Crystal  Space group  observed  Method  Average volume per atom [Å3/atom]
Ta₃Ga  Pm-3n  -  DFT-LDA  16.4
TlAsS₂  R3m  TlAsS2 (P21/c): volume 25.86 Å³/atom (diffraction)  r2SCAN meta-GGA  23.2